Cs2V5O13 [I4mm] | r²SCAN | formation energy: -2.57 eV/atom
Sc₃AuO [I4/mcm] | HSE06 | calculated band gap: 0.00 eV
RbNi₄Sb₂ [R3̄m] | derived from Eliashberg theory (on r2SCAN's linear response, with PBEsol's spin-orbit correction) | depairing current density without defects: 0.00 MA/cm²
Li2MgCdP2 [P-4m2] | r²SCAN | magnetic moment: 0.00 μB/atom
Ge₅Se₆ [C2/m] | r2SCAN+rVV10 | shear modulus: 26 GPa | Young's modulus: 67 GPa
In₂CS [I4̄2d] | Boltzmann equation in r2SCAN | share of the lattice thermal conductivity that is tunnelling between modes at 300 K by the Boltzmann equation in r2SCAN: 0.72 % | ratio of the best direction's lattice thermal conductivity to the worst's at 300 K by the Boltzmann equation in r2SCAN: 1.11 | lattice thermal conductivity in its worst direction at 300 K by the Boltzmann equation in r2SCAN: 15.05 W/(m K) | mean width of the phonons, as a share of their frequency, at 300 K by the Boltzmann equation in r2SCAN: 0.68 % | mean lattice thermal conductivity at 300 K by the Boltzmann equation in r2SCAN: 15.58 W/(m K) | mean lattice thermal conductivity in r2SCAN at 300 K in grains of 20 nm: 3.06 W/(m K)
Tl₃NbSe₄ [I4̄3m], (110) slab | r²SCAN | ionization potential: 5.39 eV
Y2MgPd3 [P-3m1] | r2SCAN, with independent particles | film's extinction coefficient k at 365 nm: 1.57 | film's refractive index n at 365 nm: 2.05
NdScTe3 [Pnma] | Boltzmann equation in r2SCAN+rVV10 (remark: without scattering by electrons) | ratio of the best direction's lattice thermal conductivity to the worst's at 300 K by the Boltzmann equation in r2SCAN: 1.39 | lattice thermal conductivity in its worst direction at 300 K by the Boltzmann equation in r2SCAN: 0.82 W/(m K) | mean lattice thermal conductivity in r2SCAN with dispersion forces at 300 K: 0.953 W/(m K)
Ga₂GeTe [I4̄2d] | HSEsol | calculated least direct gap: 1.10 eV | density: 5.45 g/cm³ | energy above competing phases: -15 meV/atom
silver zinc tin sulfide (Ag₂ZnSnS₄) [I4̄2m] | HSE06 | calculated band gap: 1.35 eV
MgZr₂O₅ [Cmcm] | r²SCAN | formation energy: -3.50 eV/atom
Y2HfO5 [Cmcm] | r2SCAN+rVV10 | formation energy: -3.86 eV/atom
IrP₃O₉ [P1̄] | r2SCAN+rVV10 | density: 4.10 g/cm³ | energy above competing phases: -21 meV/atom | cohesive energy: 5.34 eV/atom
apatite-type Sr₁₀(PO₄)₆S | r²SCAN | volume: 14.7 Å³/atom [expt.: volume 14.65 Å³/atom (diffraction)]
Sc₃Se₂S [Immm] | r²SCAN | contrast of the reflectance between polarisations at 633 nm: 13 points | mean ε2 of the transitions between bands from 800 to 2500 nm: 17.6 | mean absorption of a small sphere in water from 700 to 1350 nm: 7.8 μm² per μm³ | mean absorption of a small sphere in water from 400 to 700 nm: 38.4 μm² per μm³
Y₂Co₂NiB₆ [Cmmm] | r²SCAN | phonon-limited resistivity at 300 K along the best direction in r2SCAN: 19.05 μΩ cm
Ga₂SiTe [P4̄m2], temperature: 600, bands: hse06, carriers: electrons, doping: 19 | phonons at Γ and the response to a field (r2SCAN) | static permittivity, as AMSET was given it: 14.4 | polar phonon's effective energy: 26 meV
GaAs₃O₆ [Cmc2₁] | r2SCANh | electronic permittivity: 3.41 | lowest optical vibration at Γ: 29 cm⁻¹ | highest vibration at Γ, with the longitudinal shift: 883 cm⁻¹
NaAuIn₂ [Cmcm] | optB86b-vdW | magnetic moment: 0.00 μB/atom
LuPdAl [P-62m] | r²SCAN | coherence length without defects in r2SCAN: 1266 nm | London penetration depth without defects: 50 nm | product of λ and the phonons' mean square energy in r2SCAN: 119 meV² | logarithmic mean energy of the phonons that couple in r2SCAN: 11.2 meV
Sr₂Al₂O₅ [Pbca] | r²SCAN | shear modulus: 51 GPa | Young's modulus: 129 GPa
ZnSiAsP [I2₁2₁2₁] | PBEsol, with the gap widened to HSE06's | electronic permittivity with the gap widened to HSE06's: 10.1 | static permittivity with the gap widened to HSE06's: 11.8
ordered SrSe₀.₇₅S₀.₂₅ [R3̄m] | strained cells' stresses (r2SCAN+rVV10) | longitudinal modulus, as AMSET was given it: 91 GPa
HfTaPd₆ [P4/mmm] | PBEsol | density: 13.58 g/cm³ | energy above competing phases: 33 meV/atom | states at Fermi level: 0.35 per eV per atom
NaPbF3 [R3c] | r²SCAN | volume: 15.8 Å³/atom
RbAgGeF₆ [P312] | r2SCAN+rVV10 | shear modulus: 6 GPa | Young's modulus: 16 GPa
chalcopyrite CuAlS2 [I-42d] | Meep, on r2SCAN with the gap of HSE06 | wire-grid extinction ratio at 193 nm: 37.5 dB | wire-grid transmittance at 193 nm: 27 %
NaGeTaO₅ [C2/c] | HSE06 | calculated least direct gap: 5.14 eV
CaPtZn₂ [Cmcm], (112) slab | r²SCAN | surface energy: 0.92 J/m2
gamma-Ca2SiO4 [Pnma] | r²SCAN (remark: without LO-TO splitting) | highest zone-center phonon: 935 cm-1
Ag₂HgSiSeS₃ [Cm], temperature: 300, carriers: electrons, doping: 19 | r²SCAN | ratio of the best axis's peak power factor with electrons at 300 K by AMSET to the worst axis's at that doping: 1.8 | peak figure of merit with electrons at 300 K for an assumed lattice: 0.05 | electrons' deformation potential: 5.4 eV | electronic permittivity, as AMSET was given it: 7.3 | static permittivity, as AMSET was given it: 13.8 | polar phonon's effective energy: 14 meV